First-principles data

Calculations on ordered NiGe0.5Si0.5 (space group Pmn21) (+3% uniaxial strain along [100]) with GGA-PBE yield a volume per atom of 13 Å^3/atom.
Calculations on InCr2VO8 (space group C2/m) with r²SCAN yield a largest local spin magnetic moment μ_spin of 1.620 Bohr magnetons.
With GGA-PBE, we obtain for NiAgGa2 (space group Amm2) a D_calc of 7.348 g/cm3, a mean nearest-neighbour distance of 2.516 Å, a lattice constant a of 4.038 Å, a lattice parameter b of 2.702 Å, a c-axis lattice parameter of 12.68 Å and a mean bond length between the Ni site and its 8 nearest neighbours of 2.517 Å.
With LDA, we obtain for EuScAl8 (space group C2/m) (-2.25% uniaxial strain along [010], other dimensions held) a total magnetic moment per atom of 0.7 μB/atom.
Calculations on Pb2TiSnO6 (space group P4/mmm) with GGA-PBEsol (remark: doubtful: it includes the strain energy of another functional's geometry) yield a formation energy from the elements of -1.9 eV/atom.
With r²SCAN, we obtain for ordered AsGa0.5Al0.5N2 (space group P3m1) (remark: without LO-TO splitting) an ω_max(Γ) of 857 cm^-1.
Calculations on SrSbP (space group P4/nmm) (+0.8% biaxial strain in the (001) plane) with r²SCAN yield an ε_⊥ (normal to the (001) plane) of -0.144 %.
Calculations on Na3As (space group P63/mmc) (on the lattice of Na3Sb) with HSE03 yield a theoretical energy band gap of 0.2 eV.
Calculations on SrTiNi2As2 (space group R3m) (on the lattice of SrTiNi2Sb2) with GGA-PBEsol yield a mean nearest-neighbour distance of 2.486 Å and a mean first-shell distance at the As site of 2.523 Å.
With rev-vdW-DF2, we obtain for WSTe (space group Pm) (+2% biaxial strain in the (001) plane) a longest Te–X distance (X = first-shell neighbor) of 2.752 Å and an ε_⊥ (normal to the (001) plane) of -0.989 %.
With SevenNet-l3i5+D3(BJ) (machine-learned potential), we obtain for niobia (space group Pmmn) a volume per atom of 14 Å^3/atom. In the lab, Nb2O5 (C2/c) shows a volume of 11.91 Å³/atom (diffraction).
With GGA-PBEsol, we obtain for KInP2S7 (space group C2) (-1.5% biaxial strain in the (010) plane) an effective mass of electrons of 1.26 m_0.
Calculations on W4S3Se5 (space group Cm) with LDA yield a theoretical minimum direct band gap of 1.218 eV.
Calculations on Pb3ZnV2O9 (space group P-3m1) with PBE+U yield a total magnetic moment per atom of 0.0 μB/atom.
Calculations on Co4GeP8 (space group I41/a) with GGA-PBE yield a total magnetic moment per atom of 0.0 μB/atom.
With SevenNet-0+D3(BJ) (machine-learned potential), we obtain for ordered Rb0.5Na0.5BiO2 (space group C2) (remark: doubtful: it relaxed to a cell whose proportions differ from the given one's by over 8%) a softest optical mode frequency at q = 0 (negative if unstable) of 59.17 cm^-1.
With GGA-PBEsol, we obtain for a freestanding sheet of tungsten(IV) selenide (+4% biaxial strain in its plane) a valence band maximum below the vacuum level of 5.3 eV.
Calculations on K2ZnC2O6 (space group R-3m) with GGA-PBEsol yield a softest optical mode frequency at q = 0 (negative if unstable) of 63.36 cm^-1, an average ε_∞ of 2.858, a static refractive index n(0) averaged over directions of 1.690 and a Δn (n_e − n_o) of -0.217.
Calculations on ordered Ga1.5Al0.5O3 (space group Cm) with GGA-PBEsol yield a volume per atom of 10 Å^3/atom.
Calculations on TiBiFe2O6 (space group R3) (at 12 GPa) with SCAN yield a total magnetic moment per atom of 0.0 μB/atom.
With GGA-PBE, we obtain for Ni6GeSi (space group P4/mmm) (-2% biaxial strain in the (001) plane) a total energy per atom referenced to zero strain of 8.899 meV per atom and a direction-averaged in-plane stress σ_ip (positive for tension) of -6.520 GPa.
Calculations on BaPbSn2O6 (space group P4/mmm) (on the lattice of BaPbTi2O6) with GGA-PBEsol yield an effective mass of electrons of 0.29 m_0.
With GGA-PBE, we obtain for AuBiSe2 (space group P3m1) (at 8 GPa) a D(E) averaged from about 0.2 eV below to about 0.2 eV above E_F of 0.704 states/eV per atom.
Calculations on Au2Bi (space group Fd-3m) with GGA-PBEsol yield a Voigt-Reuss-Hill Poisson ratio ν_VRH of 0.392, a v_L (polycrystal) of 3.178 km s⁻¹, a transverse acoustic velocity v_T in polycrystalline form of 1.339 km s⁻¹ and a Debye temperature Θ_D from the average sound velocity of 163.8 K. Measurements on it find a Debye temperature of 153 K (cubic Laves phase, single crystal, calorimetric, low-temperature heat capacity).
Calculations on AuCuAl2O4 (space group P-6m2) with SevenNet-l3i5 (machine-learned potential) yield a bulk modulus K of 171 GPa.
Calculations on CoNi3 (space group R-3m) (+3% biaxial strain in the (0001) plane, other dimensions held) with GGA-PBEsol yield a mean nearest-neighbour distance of 2.471 Å, a min. Ni–1NN distance of 2.464 Å and a longest Ni–X distance (X = first-shell neighbor) of 2.518 Å.
With EAM (force field), we obtain for C15 ZrFe2 (space group Fd-3m) (-0.75% uniaxial strain along [110]) a volume per atom of 14 Å^3/atom. In the lab, unstrained ZrFe2 (Fd-3m) shows a volume of 14.83 Å³/atom (diffraction).
With LDA, we obtain for a freestanding sheet of Sb2Se2Te (+3% biaxial strain in its plane) a mean in-plane 2D stress (positive = tensile) of 2.434 N/m.
With GGA-PBEsol, we obtain for Li3PS4 (space group I-42m) (at 2.5 GPa) a softest optical mode frequency at q = 0 (negative if unstable) of 82.76 cm^-1.
Calculations on IrSn2 (space group Fm-3m) with GGA-PBE yield a D(E) averaged from about 0.2 eV below to about 0.2 eV above E_F of 0.460 states/eV per atom and a mean Fermi speed of 7.287 10⁵ m/s.
With PET-MAD-S 1.6+D3(BJ) (machine-learned potential), we obtain for AlB3As4 (space group Imm2) (remark: doubtful: it relaxed to a cell whose proportions differ from the given one's by over 8%) a volume per atom of 20 Å^3/atom.
With GGA-PBEsol, we obtain for tetragonal barium titanium oxide a theoretical minimum direct band gap of 2.186 eV. In the lab, it shows a smallest direct gap of 3.05 eV (298 K, optical absorption).